Calculated properties

[r2SCAN] Be2TcN3 (P63/mmc): E_form = -0.8 eV per atom
[rev-vdW-DF2] AuBr (P42/ncm): E_form = -0.1 eV per atom [expt.: formation enthalpy = -14 kJ/mol, or -0.07255 eV/atom (powder, 298.15 K, evaluated thermochemical table)]
[r²SCANh] AlSbTe (P31m): E_form = -0.4 eV per atom
[PBE] CsK2Sb (Fm-3m): E_form = -0.4 eV per atom